compound; space group; case; method; remark; result; expt.
NaTa(BO3)2; R-3; -; DFT-r2SCAN; -; "density 4.88 g/cm³; energy above competing phases 20 meV/atom; cohesive energy 6.58 eV/atom"; -
hexagonal W2MoC3(11-20); P-62m, No. 189; -; learned potential, on a structure that it relaxed and DFT didn't; -; adsorption energy of N by a learned potential, which relaxed the structure -1.28 eV; -
cubic Y2Ni2O7; Fd-3m, No. 227; ion: Cu, by: interstitial, directions: 1; r2SCAN (on a learned potential's structures, which DFT didn't relax again where its forces were small, with any size correction from that potential's own relaxations); -; migration barrier for interstitial Cu 2.90 eV; -
20-µm-thick diamond-cubic carbon drift layer doped at 4×10¹⁵ cm⁻³; -; -; Band-to-band tunnelling model with HSE06 gap and PBE momentum matrix elements; an upper limit; log10 of the tunnelling current at breakdown -20 A/cm²; -
alpha-quartz-type gallium orthoarsenate; -; -; DFT-r2SCAN; -; "density 4.20 g/cm³; energy above competing phases -60 meV/atom; cohesive energy 4.50 eV/atom"; density 4.2 g/cm³ (hexagonal, calculated from X-ray cell)
xenotime-type holmium orthoarsenate; -; -; DFT-r2SCAN; -; formation energy -2.6 eV/atom; -
monoclinic Tb2Rh3Si5; C2/c, No. 15; interstitial hydrogen; DFT-r2SCAN; 4f moments left out; "binding energy of one added H atom -0.46 eV; volume that one added H atom takes up 3.5 Å³; change of the cell's net moment with one H atom added 0.00 μB"; -
BaCuP; P63/mmc; (10-12) surface; DFT-PBE; -; work function 2.7 eV; -
10^20.7 cm⁻³ Nb-doped WS2 from growth at 800 °C and anion share 0.8; -; -; HSE06 defect energies in mass action; -; "log10 of the holes per cm³ 20.70; supersaturation 0.183 eV"; -
NaLuO2; P63mc; -; DFT-HSE06; -; calculated band gap 5.5 eV; -
tetragonal LuZrPd2; P4/nmm, No. 129; species: H2; DFT-r2SCAN; -; "energy given off on taking up H2 1.63 eV per molecule; mass that the first step takes up as H2 0.14 %"; -
sample of MoSe2 with 10^20.6 Ta and 10^16.3 O dopant atoms per cubic centimeter that was grown at 1100 °C (anion share 0, hydrogen pressure 10^−4 bar) before annealing at 675 °C; -; -; our DFT code (r2SCAN); in holes, at the solubility limit; log10 of the doping limit per cm³ 20.98; -
trigonal Pt2Ga3; P-3m1, No. 164; -; r2SCAN+rVV10; -; net magnetic moment 0.0 μB/atom; -
LaLuO3; R3c; -; DFT-r2SCAN; -; "shear modulus 64 GPa; Young's modulus 166 GPa"; -
LiYO2; Pnma; -; an optimally tuned hybrid (PBE-based, with a spin-orbit correction); -; calculated excess of the least direct gap over the band gap, by the optimally tuned hybrid 0.02 eV; -
diamond-cubic germanium; Fd-3m, No. 227; -; r2SCAN+rVV10; -; net magnetic moment 0.0 μB/atom; -
ZnTe, doped with 10^17.5 cm⁻³ P, grown at 320 °C with anion share 0 and 10^0 bar of hydrogen; -; -; VASP (PBEsol); an upper limit; log10 of the compensating charge per cm³ 12; -
monoclinic Sr2MgF6; C2/c, No. 15; -; DFT-r2SCAN; -; net magnetic moment 0.0 μB/atom; -
10-µm 4H-BP drift region doped at 1×10^16 cm^-3; -; -; DFT-PBEsol; -; energy above the binaries 2.0 meV per atom; -
GaSb, doped with 10^20.53 cm⁻³ Be, grown at 700 °C with anion share 1; -; -; our DFT code (r2SCAN); -; log10 of the holes per cm³ 20.53; -
Ca4Al6O12S; I-43m; -; DFT-r2SCAN; -; formation energy -3.2 eV/atom; -
AlN: AlN with 1 C, 1 Sc and 3 H added, and 1 Al removed, structure b9e6d2; -; -; our DFT code (PBEsol); -; energy from the start -3.21 eV; -
orthorhombic strontium hydroxide (Sr(OH)2); Pnma, No. 62; -; DFT-r2SCAN; -; "density 3.47 g/cm³; energy above competing phases -53 meV/atom; cohesive energy 4.40 eV/atom"; -
defect chalcopyrite mercury gallium selenide; -; -; HSE06+D3; -; calculated band gap 2.0 eV; band gap 1.8 eV (powder, 295 K, diffuse reflectance)